First-principles data

* TcScGe (P-62m, hexagonal), spin-orbit: if heavy: phonons alone in r2SCAN, at 300 K phonon contribution to the electrical resistivity at 300 K 146.81 micro-ohm cm, conduction-electron mean free path at 300 K calculated with r2SCAN plus any correction for spin-orbit interaction 2.3 nm
* β-silver metavanadate (Cm, monoclinic): an optimally tuned hybrid (PBE-based, with a spin-orbit correction) theoretical E_g^dir − E_g (optimally tuned hybrid) 0.07 eV
* PtVB (Cmcm, orthorhombic): r2SCAN meta-GGA volume 11 Å³/atom
* GaMgAgTe3 (C2221, orthorhombic), pair: Ag Mg: a learned potential ML-potential energy change for the most favourable interchange of two atoms (ML-relaxed cells, not DFT-relaxed) 0.34 eV, ΔE of the lowest-energy other atomic arrangement vs. the reference crystal by machine-learning force field (minimal cells, or any cell if clearly more stable than the reference, MLFF-relaxed and not DFT-relaxed) 17 meV/atom
* Cu2MnAl Heusler alloy (Fm-3m): r2SCAN, for the best-conducting or the mean polarisation (remark: above a zero of ε1 at 2.41 eV that is too damped to count) energy of the lowest-lying plasmon mode for the most conducting or the mean polarization 15.16 eV
* MoFeCa3O7 (Cm, monoclinic): r2SCAN+U volume 13 Å³/atom
* Sc6S5 (C2/m, monoclinic): r2SCAN meta-GGA phonon contribution to the resistivity at T = 300 K along the best-conducting axis 61.50 micro-ohm cm
* HfTaSe4 (P3m1): r2SCAN meta-GGA (remark: the magnetic order is undecided) largest atom-resolved magnetic moment 0.45 μB, magnetization 0.06 T, magnitude of the spin polarisation P at the Fermi energy 65 %, energy of the lowest non-ferromagnetic order relative to the ferromagnetic state -3 meV per magnetic atom
* SrLiB3S6 (Cc, monoclinic): r2SCAN+rVV10 volume 20 Å³/atom; vs measured: volume = 20.75 Å³/atom (diffraction)
* Mg3ZnSe4 (Pmn21): r2SCAN meta-GGA formation energy from the elements -1.3 eV atom⁻¹
* CuYBaTe3(001) (Cmcm, orthorhombic): r2SCAN+rVV10 E_surf 0.6 J/m²
* Al4SiO8 (C2/m): r2SCAN meta-GGA volume 10 Å³/atom
* double perovskite MoMnBa2O6: time-dependent r2SCAN main EELS peak energy (TDDFT) 27.2 eV
* LaTe3 (Cmcm): rev-vdW-DF2 total magnetic moment per atom 0.0 μ_B/atom
* Ca3RuO6 (R-3): r2SCAN meta-GGA formation energy from the elements -2.4 eV atom⁻¹
* CoCu3Al4 (P4/mmm): r2SCAN meta-GGA mass density 5.93 g/cm3, ΔE vs. competing phases 21 meV/atom, atomization energy per atom 4.15 eV atom⁻¹, D(E_F) 0.16 per eV per atom
* In4TiMg2 (Cmmm, orthorhombic): PBEsol with the coupling to phonons Sommerfeld constant γ 18.11 mJ/(mol K²)
* ScO2 (C2/m): r2SCAN meta-GGA mass density 4.04 g/cm3, ΔE vs. competing phases 77 meV/atom, atomization energy per atom 6.38 eV atom⁻¹
* AuAg3Te2(211) (I4132, cubic): r2SCAN+rVV10 (remark: perhaps lowered by a distortion) E_surf 0.5 J/m²
* Nb5Li2C3 (R-3m, rhombohedral): r2SCAN+rVV10, with independent particles film extinction coefficient at 193 nm 1.82, real part of the film's complex refractive index at 193 nm 1.81
* LiGe3SbTe5 (R3m): Boltzmann equation in r2SCAN+rVV10 wave-like tunneling fraction of the lattice thermal conductivity at 300 K from the Boltzmann transport equation with r2SCAN 24.00 %, r2SCAN Boltzmann-transport lattice thermal conductivity anisotropy (highest/lowest direction) at 300 K 2.62, smallest eigenvalue of the κ_L tensor at 300 K (r2SCAN-BTE) 0.48 W/mK, mean fractional phonon linewidth at T = 300 K from r²SCAN Boltzmann transport calculations 6.00 %, direction-averaged lattice contribution to the thermal conductivity at 300 K from Boltzmann transport theory at the r2SCAN level 1.00 W/mK
* Sr2PtAs2 (C2/m): r2SCAN, for the best-conducting or the mean polarisation (remark: above a zero of ε1 at 1.64 eV that is too damped to count) energy of the lowest-lying plasmon mode for the most conducting or the mean polarization 13.67 eV
* ZnMg2S3 (Cmc21, orthorhombic), temperature: 300, mass of: Zn, mass: 24.3: Boltzmann equation in r2SCAN+rVV10, with Zn's mass set to 24.3 coherence fraction κ_C/(κ_P + κ_C) at 300 K from r2SCAN BTE calculations with one element's mass modified 1.00 %, relative weight of four-phonon processes in the scattering of heat-conducting phonons at 300 K after changing the mass of one atomic species (r2SCAN Boltzmann transport) 14.0 %, phonon mean free path at 50% cumulative lattice thermal conductivity at 300 K (BTE, r2SCAN, one element's mass changed) 84.8 nm, lattice thermal conductivity along the a axis at 300 K from the Boltzmann transport equation in r2SCAN with the atomic mass of one element changed 25.58 W/mK, r2SCAN lattice thermal conductivity κ_lat in the b direction at 300 K from the Boltzmann transport equation with one element's mass altered 28.25 W/mK, κ_L along c at 300 K (r2SCAN BTE, mass of one atomic species changed) 28.14 W/mK
* Ga2Au3Y (Pnma, orthorhombic): r2SCAN meta-GGA total magnetic moment per atom 0.0 μ_B/atom